Crystal  Symmetry  System  Theory  Result  experimental value
half-Heusler YPdSb  -  -  DFT-HSE06  calculated band gap 0.45 eV  -
NaLiBF$_5$  C2/c  -  DFT-r2SCAN  density 2.485 g/cm³; mean distance to the nearest neighbour 1.617 Å; lattice constant b 7.807 Å; lattice constant c 6.872 Å; β of the conventional cell 121.0 °; mean distance from Na to its 6 nearest neighbours 2.279 Å  -
CaCuGeSi$_2$  I4mm  lattice fixed to that of CaPtGeSi$_2$  DFT-HSE06  calculated band gap 0.00 eV  -
Cs$_2$KZrOBr$_5$  I4mm  -  SevenNet-l3i5 (machine-learned potential)  volume 37.0 Å³/atom  -
Nb$_2$Mo$_4$IrGa intermetallic  Pm  -  SOGGA11  energy of formation -0.22 eV/atom  -
molybdenum phosphide (MoP)  P6$_3$/mmc  -  DFT-PBEsol  longitudinal speed of sound in a polycrystal 7.723 km/s; transverse speed of sound in a polycrystal 4.574 km/s; elastic Debye temperature 623.5 K  MoP (hexagonal WC-type, P-6m2): Debye temperature = 573 K (single crystal, calorimetric, specific heat)
hafnium niobium tantalum germanide (HfNbTa$_2$Ge$_2$)  Cmcm  at 5 GPa  DFT-PBEsol  volume 17.0 Å³/atom  -
Zr6Al2GaC3  C2/m  -2% biaxial strain in the (001) plane  r²SCAN+SOC  density of states within about 0.4 eV of the Fermi level 0.370 states/eV per atom; energy relative to the unstrained cell 13.21 meV/atom; mean in-plane stress, positive in tension -6.231 GPa  -